Computed values

Calculations on Ba2SrTi3O9 (space group Cmmm) (under uniaxial strain of -2.4% in the [100] direction) with r²SCAN yield an energy relative to the unstrained cell of 7.290 meV/atom and a uniaxial stress, positive in tension of -7.600 GPa.

Calculations on CdPbSe2 (space group P4mm) (at 2 GPa) with rVV10 yield a lattice constant a of 5.297 Å, a lattice constant c of 3.869 Å, a density of 7.304 g/cm³ and a mean distance to the nearest neighbour of 2.812 Å.

Calculations on PbZn2 (space group P63/mmc) with GGA-PBEsol yield a volume of 19.4 Å³/atom.

With DFT-LDA, we obtain for InAl4GaN6 (space group P3m1) (+3% biaxial strain in the (10-10) plane, other dimensions held) a mean distance to the nearest neighbour of 1.940 Å, a shortest distance from In to its first shell of neighbours of 2.081 Å and a longest distance from In to its first shell of neighbours of 2.231 Å.

With PET-OMat-S (machine-learned potential), we obtain for Y2ScInN4 (space group R3m) a bulk modulus of 162 GPa.

With MACE-MPA-0 (machine-learned potential), we obtain for WNb3C2N2 (space group Pm) a volume of 11.0 Å³/atom.

With PBE+D3, we obtain for InGa3Sb3As (space group Amm2) an energy of formation of -0.15 eV/atom.

Calculations on SnO2 (space group P42/nmc) with PBE+U yield a volume of 12.1 Å³/atom. When SnO2 (P42/mnm) is measured, the volume is 11.91 Å³/atom (diffraction).

With vdW-DF2, we obtain for hcp Zn a bulk modulus of 58 GPa. Experimentally, Zn (P63/mmc) has a bulk modulus of 59.8 GPa (hcp).

Calculations on K2SbNbO6 (space group P4/mmm) with GLLB-SC yield a theoretical band gap of 2.48 eV.

With SevenNet-0 (machine-learned potential), we obtain for ZrWN2 (space group P-6m2) a volume of 10.9 Å³/atom.

With GGA-PBEsol, we obtain for P2Se5 (space group Fdd2) an energy of formation of 0.12 eV/atom.

With GGA-PBE, we obtain for ZrMn6Ga2Sn4 (space group P6/mmm) an energy of formation of -0.10 eV/atom.

With r2SCAN+D3(BJ)-ATM, we obtain for BaAl2ZrO6 (space group R32) an energy of formation of -3.20 eV/atom.

With GFN1-xTB (tight binding), we obtain for GeSi5C6 (space group P3m1) a volume of 11.4 Å³/atom.

With PET-OMat-S (machine-learned potential), we obtain for high-temperature cubic Ni3Sn (remark: without LO-TO splitting) a top optical phonon of 230 cm-1.

Calculations on WSSe (space group P-3m1) with SCAN (remark: doubtful: it includes the strain energy of another functional's geometry) yield an energy relative to the P-6m2 order of -2.006 meV/atom.

With GGA-PBE, we obtain for Hf5TaCN5 (space group P3m1) (under 8 GPa) a lattice constant a of 3.189 Å, a lattice constant c of 15.53 Å, a density of 14.03 g/cm³, a mean distance to the nearest neighbour of 2.238 Å and a mean distance from the Ta site to its 6 nearest neighbours of 2.211 Å.

Calculations on PtNi2 (space group Immm) with GGA-PBE yield a density of 13.71 g/cm³, a mean distance to the nearest neighbour of 2.575 Å, a lattice constant a of 2.667 Å, a lattice constant b of 3.617 Å, a lattice constant c of 7.845 Å and a mean distance from the Pt site to its 12 nearest neighbours of 2.619 Å.

With r²SCAN, we obtain for CdMnTi2O6 (space group R3) a theoretical band gap of 1.94 eV.

With DFT-LDA, we obtain for Mo an elastic constant C44 of 108.8 GPa, a Poisson's ratio (Hill average) of 0.309, a longitudinal speed of sound in a polycrystal of 6.651 km/s, a transverse speed of sound in a polycrystal of 3.498 km/s and an elastic Debye temperature of 471.3 K. In experiments on it, the C44 is 110 GPa (bcc), the Poisson's ratio is 0.32 (isotropic), the longitudinal speed of sound is 6.37 km/s (bcc, at 2.25 MHz), the transverse speed of sound is 3350 m/s (298 K) and the Debye temperature is 450 K (low-temperature value).

Calculations on cubic Rb2PtI6 (under biaxial strain of -1.5% in the (001) plane) with GGA-PBEsol yield an energy relative to the unstrained cell of 1.026 meV/atom and a mean in-plane stress, positive in tension of -0.297 GPa.

Calculations on NdCo9Ge2 (space group I41/amd) with GGA-PBE yield a volume of 12.9 Å³/atom.

Calculations on InGaTe2 (space group I222) with vdW-DF-C09 yield a volume of 29.6 Å³/atom.